When LaYO3 (Imma) is calculated with DFT (PBEsol), the calculated smallest direct gap is 3.783 eV.
When KTlO (C2/m) (+1.6% uniaxial strain along [100], other dimensions held) is calculated with GW (G0W0 from HSE06), the calculated smallest direct gap is 2.963 eV.
We ran WC on In2Al4As5P (P3m1) and found that its calculated smallest direct gap is 0.715 eV.
We ran hybrid DFT (HSE06) on MgBeZn3Se5 (Imm2) and found that its calculated smallest direct gap is 2.898 eV.
We ran vdW-DF2 on W4SeTe7 (P3m1) and found that its calculated smallest direct gap is 0.367 eV.
When NiAs-type MgSe (P63/mmc) is calculated with DFT (r2SCAN), the calculated smallest direct gap is 3.264 eV. Experimentally, MgSe (zinc blende, F-43m) has a band gap of 4.05 eV (300 K).
When ZnPtF6 (P-31c) is calculated with hybrid DFT (HSE06), the calculated smallest direct gap is 4.353 eV.
When LiGaSe2 (I-42d) is calculated with DFT (r2SCAN), the calculated smallest direct gap is 2.704 eV. Measurements on LiGaSe2 (I-42d) find a band gap of 3.3 eV (powder, diffuse reflectance).
When CsAgPdSe2 (Imm2) is calculated with hybrid DFT (HSE06), the calculated smallest direct gap is 1.061 eV and the hole mass (harmonic mean over directions) is 0.643 m_e.
When Cu2ZnSiS4 (Pc) (-1.5% biaxial strain in the (001) plane) is calculated with GW (G0W0 from r²SCAN), the calculated smallest direct gap is 2.741 eV. As measured, unstrained Cu2ZnSiS4 (wurtz-stannite, Pmn21) has a smallest direct gap of 3.48 eV (single crystal, E parallel to c, extrapolated to 0 K, piezoreflectance).
When C4H6O2S2 (P-1) is calculated with DFT (LDA), the calculated smallest direct gap is 2.417 eV.
When a two-dimensional structure of NbSe2Cl2 (+2% uniaxial strain in its plane, at right angles to a shortest lattice vector, other dimensions held) is calculated with HLE17, the calculated smallest direct gap is 1.364 eV.